{"formula": "Ir", "expt.": "Ir (Fm-3m): product of resistivity and mean free path 3.8 10⁻¹⁶ Ω m² (film, 295 K, by Fuchs' model, Fuchs-Sondheimer fit of resistivity against thickness)", "xc": "GGA-PBEsol", "DOS near E_F (about ±0.4 eV) [states/eV per atom]": 0.932, "isotropically averaged Drude plasma energy [eV]": 10.68, "orientation-averaged ρλ product [10⁻¹⁶ Ω m²]": 3.680}
{"formula": "hexagonal VNbTa₂C₄", "sg": "P6̄m2, #187", "case": "superlattice with 1/1 periodicity", "xc": "AM05", "DOS near E_F (about ±0.4 eV) [states/eV per atom]": 0.809, "largest on-site spin moment [Bohr magnetons]": 0.001}
{"formula": "tetragonal Sn₃Ge", "sg": "P4̄m2, #115", "xc": "GGA-PBEsol", "DOS near E_F (about ±0.4 eV) [states/eV per atom]": 0.110}
{"formula": "PtNiCu", "sg": "P3m1", "xc": "GGA-PBE", "remark": "doubtful", "DOS near E_F (about ±0.4 eV) [states/eV per atom]": 1.044, "spin polarization near E_F [%]": -44.10}
{"formula": "tetragonal Pd₄Sr₂As₂SbP", "sg": "P4mm, #99", "case": "superlattice with 1/1 periodicity", "xc": "DFT-LDA", "DOS near E_F (about ±0.4 eV) [states/eV per atom]": 0.444}
{"formula": "tetragonal VHfO₄", "sg": "P4̄2₁m, #113", "case": "superlattice with 2/2 periodicity", "xc": "GGA-PBE", "DOS near E_F (about ±0.4 eV) [states/eV per atom]": 0.351, "spin polarization near E_F [%]": 99.00, "largest on-site spin moment [Bohr magnetons]": 0.994}
{"formula": "orthorhombic HfWO₄", "sg": "Cmmm, #65", "xc": "GGA-PBEsol", "DOS near E_F (about ±0.4 eV) [states/eV per atom]": 0.638}
{"formula": "1T-TiS2", "sg": "P-3m1", "xc": "DFT-LDA", "DOS near E_F (about ±0.4 eV) [states/eV per atom]": 0.230}